With DFT (LDA), we obtain for D022 NbGa$_{3}$ a D(E) averaged from about 0.2 eV below to about 0.2 eV above E$_{F}$ of 0.154 states/eV per atom.
With LDA (VWN), we obtain for ordered W$_{0.8}$Mo$_{0.2}$N [P-6m2, No. 187] a computed bandgap of 0.00 eV.
With DFT (PBE), we obtain for CrBrCl [P4/nmm, No. 129] a frequency of the lowest Γ-point optical mode (negative values denote imaginary frequencies) of -152.8 cm^-1.
With PBE+D3(BJ), we obtain for wurtzite aluminium arsenide (+2% biaxial strain in the (0001) plane) (remark: without LO-TO splitting) a highest-frequency Γ mode without LO–TO splitting of 355 cm^-1. When unstrained AlAs (zinc blende, F-43m) is measured, the highest zone-centre phonon is 363 cm⁻¹ (Raman).
With DFT (PBE), we obtain for Al$_{5}$NP$_{4}$ [Imm2, No. 44] (-1.6% uniaxial strain along [010]) a cell volume per atom of 18.2 Å³/atom.
Calculations on Y$_{2}$GeSiO$_{7}$ [Cm, No. 8] (+1% biaxial strain in the (001) plane) with WC yield a computed E$_{g}$^dir of 4.394 eV.
Calculations on Ni$_{3}$Sn$_{2}$Bi$_{2}$ [Cm, No. 8] (+2% uniaxial strain along [100]) with DFT (PBE) yield a cell volume per atom of 20.6 Å³/atom.
With rSCAN, we obtain for ordered KTa$_{0.5}$Nb$_{0.5}$O$_{3}$ [P4/mmm, No. 123] (at 8 GPa) (remark: doubtful) a m$_{h}$* (harmonic average over directions) of 1.441 m_0.
With DFT (PBE), we obtain for ordered Hf$_{0.5}$Zr$_{0.5}$O$_{2}$ [Pc, No. 7] (-0.8% biaxial strain in the (001) plane) a computed E$_{g}$^dir of 4.177 eV.
With optB88-vdW, we obtain for Ca2CdSnCl8 [P4mm] a m$_{h}$* (harmonic average over directions) of 2.927 m_0.
With DFT (LDA), we obtain for AuGaO$_{2}$ [R3m, No. 160] a cell volume per atom of 12.9 Å³/atom.
With DFT (PBE), we obtain for Zr2TiSe6 [P-3m1] a cell volume per atom of 21.7 Å³/atom.
Calculations on V2Ru3FeGa2 [Pn-3m] with DFT (PBE) yield a magnetization M of 0.00 μB/atom.
Calculations on CaCu$_{2}$O$_{2}$ [I4$_{1}$/amd, No. 141] with LDA+U yield a cell volume per atom of 12.2 Å³/atom.
With DFT (PBEsol), we obtain for eta-Hf3N2 [R-3m] (+2% uniaxial strain along [0001], other dimensions held) a D(E) averaged from about 0.2 eV below to about 0.2 eV above E$_{F}$ of 0.337 states/eV per atom.
Calculations on CuAg2Sn [Fm-3m] with DFT (PBE) yield a theoretical density of 9.124 g/cm3, an avg. NN distance r$_{NN}$ of 2.865 Å, a cell parameter a of 6.617 Å and a mean distance between the copper site and the 8 closest atoms of 2.865 Å.
With DFT (r2SCAN), we obtain for ordered Mg$_{0.25}$Cd$_{0.25}$Zn$_{0.5}$O [Pm, No. 6] a formation energy from the elements of -1.83 eV per atom.
With PBE+D3(BJ), we obtain for InGa7Se8 [P3m1] (-4.5% biaxial strain in the (0001) plane) a cell parameter a of 3.636 Å, a lattice parameter c of 32.80 Å, a theoretical density of 5.460 g/cm3, an avg. NN distance r$_{NN}$ of 2.457 Å, a shortest center-to-vertex distance in the Se coordination polyhedron of 2.438 Å and a first-shell Se bond distance (max.) of 2.586 Å.
Calculations on ordered Ge$_{0.5}$Si$_{2.5}$N$_{4}$ [I-4, No. 82] (+4.5% biaxial strain in the (100) plane, other dimensions held) with GFN1-xTB (tight binding) yield a computed bandgap of 2.47 eV.
With hybrid DFT (HSE06), we obtain for a sheet of PbSnO2 (+2% uniaxial strain in its plane, at right angles to a shortest lattice vector) a computed E$_{g}$^dir of 3.359 eV.
With DFT (r2SCAN), we obtain for Li$_{3}$CoNi$_{4}$O$_{8}$ [C2/m, No. 12] a highest spin magnetic moment among all atomic sites of 1.530 μB.
With PET-OMAD-S (machine-learned potential), we obtain for Cd3S2Se [P3m1] (+0.75% biaxial strain in the (0001) plane) a cell volume per atom of 26.1 Å³/atom.
Calculations on RbNiI$_{3}$ [P6$_{3}$/mmc, No. 194] with DFT (PBE) yield a magnetization M of 0.40 μB/atom.
With DFT (PBE), we obtain for PtNiCu$_{2}$Al$_{4}$ [Pmmm, No. 47] a bulk elastic modulus of 154 GPa.